Calculated properties

| formula | space group | case | theory | remark | result | lab value |
|---|---|---|---|---|---|---|
| ordered LiCl$_{0.8}$Br$_{0.2}$ | #71 | under an applied pressure of 7.5 GPa | PBE0@PBE | - | calculated minimum direct energy gap 8.256 eV | - |
| ordered Si$_{0.5}$Ge$_{0.5}$ | #160 | biaxial ε$_∥$ = +1%, (11$\bar{2}$0) plane | DFT-PBE | - | hole effective mass (harmonic mean over directions) 0.100 m₀; E(ε) − E(0) 2.320 meV per atom; average of the two in-plane principal stresses (tension taken as positive) 1.681 GPa | - |
| ordered Cd$_{0.5}$Zn$_{0.5}$Te$_{0.25}$Se$_{0.75}$ | #42 | - | DFT (LDA) | - | minimum optical phonon frequency ω$_{min}$ at the Γ point (imaginary modes negative) 50.39 1/cm | - |
| ordered W$_{0.25}$Mo$_{0.75}$N | #164 | -2.25% [0001] uniaxial strain | DFT (r2SCAN) | - | volume per atom 10.0 Å³/atom | - |
| Ba2CoTaO6 | P4/mmm | - | SevenNet-l3i5 (machine-learned potential) | without LO-TO splitting | highest phonon wavenumber at q = 0 (without LO–TO splitting) 646 1/cm | - |
| ordered Sn$_{0.25}$Ge$_{0.75}$ | #187 | - | DFT-PBE | - | enthalpy of formation 0.06 eV per atom | - |
| α-SnO | - | biaxial ε$_∥$ = -1.2%, (001) plane | r2SCAN+rVV10 | - | calculated bandgap energy 0.00 eV | unstrained SnO (P4/nmm): band gap 0.7 eV (indirect, approximate) |
| Mg2ScGa3O8 | Cm | +1.5% biaxial strain in the (001) plane, other dimensions held | DFT-PBE | - | calculated minimum direct energy gap 2.337 eV | - |
| TaVS5 | Cmmm | - | DFT-PBE | - | enthalpy of formation -0.46 eV per atom | - |
| Co$_6$ZrSiGe$_5$ | #183 | ε$_{biax}$ = +3% in the (0001) plane, all other strains zero | DFT-PBEsol | doubtful: the average over energy may be far from the value at the Fermi level itself, and can even change the other way | D(E) averaged from about 0.4 eV below to about 0.4 eV above E$_F$ 0.764 states/eV per atom | - |
| Na$_2$CrP$_2$O$_8$ | #32 | - | PBE+U | - | highest spin moment of any atom 2.140 μB | - |
| TaVMoSi$_6$ | #3 | biaxial ε$_∥$ = -1.2%, (001) plane | DFT-PBE | - | D(E) averaged from about 0.2 eV below to about 0.2 eV above E$_F$ 0.377 states/eV per atom; E(ε) − E(0) 5.675 meV per atom; average of the two in-plane principal stresses (tension taken as positive) -5.632 GPa | - |
| Ir2AgCuAl12 | P3m1 | at 5 GPa | vdW-DF-C09 | - | D(E) averaged from about 0.4 eV below to about 0.4 eV above E$_F$ 0.341 states/eV per atom | - |
| LaLuAl$_2$O$_6$ | #121 | +3.6% [001] uniaxial strain | DFT-PBE | - | mean transverse strain ε$_{trans}$ -1.152 % | - |
| MnZnO3 | R32 | - | AM05 | - | highest spin moment of any atom 2.257 μB | - |
| HgZnSe2 | P3m1 | - | DFT-PBEsol | without LO-TO splitting | highest phonon wavenumber at q = 0 (without LO–TO splitting) 209 1/cm | - |
| ordered Ga$_{0.5}$Al$_{0.5}$As | #156 | biaxial ε$_∥$ = +3%, (0001) plane | GFN1-xTB (tight binding) | - | volume per atom 23.9 Å³/atom | - |
| rhombohedral BaTiO$_3$ | - | -2% [0001] uniaxial strain | GW (G0W0@LDA) | - | calculated minimum direct energy gap 4.548 eV | unstrained BaTiO3 (tetragonal, P4mm): smallest direct gap 3.13 eV (single crystal, 298 K, from k^2 extrapolation, optical absorption edge) |
| Ta$_2$VC$_3$ | #71 | biaxial ε$_∥$ = +2.4%, (100) plane | DFT-PBEsol | - | lattice parameter along the a axis 3.041 Å; b 4.470 Å; c-axis lattice parameter 9.454 Å; mass per unit volume 11.60 g cm⁻³; mean NN distance 2.167 Å; shortest bond length from C to its first coordination sphere 2.158 Å | - |
| C15 ZrV2 | Fd-3m | - | vdW-DF-cx | - | D(E) averaged from about 0.2 eV below to about 0.2 eV above E$_F$ 2.024 states/eV per atom | - |
| KInBr2 | P-3m1 | - | HSE06@PBE | - | calculated bandgap energy 3.47 eV | - |
| ordered In$_{0.5}$Ga$_{0.5}$AlO$_3$ | #146 | biaxial ε$_∥$ = -1.2%, (0001) plane | HSE06@PBE | - | calculated bandgap energy 4.92 eV | - |
| ordered CuIn$_{0.5}$Ga$_{0.5}$Te$_2$ | #82 | +3% [001] uniaxial strain | PBE0 | - | calculated minimum direct energy gap 1.639 eV | CuIn0.5Ga0.5Te2 (alloy, I-42d): band gap 1.27 eV (film, optical absorption) |
| ordered Ta$_{0.5}$Nb$_{0.5}$W | #12 | ordered C2/m structure with 67% unlike-atom pairs | DFT (LDA) | doubtful: it includes the strain energy of another functional's geometry | enthalpy of formation -0.07 eV per atom | - |